BiSbI$_{6}$ in P312
functional: GLLB-SC
calculated lowest direct band-gap energy E$_{dir}$: 2.949 eV

TaMo$_{4}$ in Fmmm, (010) surface plane, 4.5 Å slab
functional: GGA-PBE
surface energy γ: 2.66 J/m²

Cu$_{3}$Zn in P-6m2, neutral copper monovacancy (next to 9 Cu and 3 Zn), calculated in a cell of 36 atoms
functional: GGA-PBE
average outward movement of the atoms coordinating the defect site: -0.023 Å
maximum host-atom displacement: 0.033 Å

Ta5NbC3N3 in Amm2, (010) surface, 13.6 Å film
functional: r²SCAN
surface energy γ: 3.35 J/m²

3R-MoTe2 in R3m, sheet, 3 layers
functional: LDA
remark: doubtful
CBM depth below vacuum: 4.09 eV
lab value: MoTe2 (P63/mmc): electron affinity = 4.14 eV (film, 5.6 nm, UPS valence edge combined with the Tauc gap)

ZrTaC$_{2}$ in R-3m, hafnium replacing zirconium, 1 out of 7
functional: PW91
electronic DOS in a window of about ±0.4 eV centered on the Fermi energy: 0.282 states/eV per atom

half-Heusler MgNiBi in F-43m
functional: GGA-PBE
cell volume per atom: 20.6 Å³ per atom

ordered PbS$_{0.5}$Se$_{0.5}$ in P4mm, (110) surface plane, 18.4 Å slab
functional: HSE
CBM depth below vacuum: 3.30 eV

CdSnO$_{3}$ in C2/m, (100) surface plane, 5.8 Å slab
functional: GGA-PBE
surface energy γ: 0.67 J/m²

GeSb$_{2}$Se$_{4}$, chlorine replacing selenium (next to 3 Ge) in a sheet, 1 out of 16
functional: GGA-PBEsol
remark: doubtful
work function: 5.04 eV

CdO in Fm-3m
functional: GGA-PBEsol
remark: doubtful
shear modulus (VRH average): 47.09 GPa
Hill-averaged Young's modulus: 127.5 GPa
single-crystal elastic constant C11: 210.1 GPa
single-crystal elastic constant C12: 113.2 GPa
single-crystal elastic constant C44: 46.21 GPa
Poisson's ratio ν$_{H}$ in the Hill approximation: 0.354

ordered Al$_{0.25}$In$_{0.75}$P in P-43m
functional: PBE+D3(BJ)
calculated max. energy gap near E$_{F}$: 1.060 eV
calculated energy gap between occupied and unoccupied states: 1.060 eV
lab value: Al0.25In0.75P (alloy, P63mc): band gap = 2.05 eV (nanostructure, 300 K, cathodoluminescence)